Within DFT-PBEsol, ordered Zr0.5Ti0.5S2 in P-4m2 is found to have an E_f of -1.21 eV per atom.
V2SSe2 in P-3m1 was studied in PBE+D3(BJ), where its E_f equals -0.39 eV per atom.
InNa3O2 in Pmmm was studied in DFT-PBEsol, where its E_f equals -0.95 eV per atom.
ordered Ga0.75Al0.25Sb0.5As0.5 in Cm was studied in AM05 (remark: doubtful: it includes the strain energy of another functional's geometry), where its E_f equals -0.18 eV per atom.
TiTaWAl9 in Fmm2 was studied in MACE-MPA-0 (machine-learned potential), where its E_f equals -0.31 eV per atom.
MgLu2TiO6 in P4/mmm was studied in DFT (r2SCAN), where its E_f equals -3.20 eV per atom.
BiTeI in P21/c was studied in rev-vdW-DF2, where its E_f equals -0.47 eV per atom. Experimentally, BiTeI (P3m1) has a formation enthalpy of -82.58 kJ/mol (298 K, EMF data of Aliev and Babanly 2008).
Within DFT-PBEsol, BiAlPAs in Cc is found to have an E_f of -0.09 eV per atom.
SnSi11 in P3m1 was studied in DFT (LDA) (remark: doubtful: it includes the strain energy of another functional's geometry), where its E_f equals 0.07 eV per atom.
Within DFT (LDA), CsCdAs3O6 in R3 (remark: doubtful: it includes the strain energy of another functional's geometry) is found to have an E_f of -1.42 eV per atom.
Within MACE-MPA-0 (machine-learned potential), Li2AgP in Cmcm is found to have an E_f of -0.44 eV per atom.
Within rev-vdW-DF2, Ag2CuSn3 in P6_3/mmc (remark: doubtful: it includes the strain energy of another functional's geometry) is found to have an E_f of 0.07 eV per atom.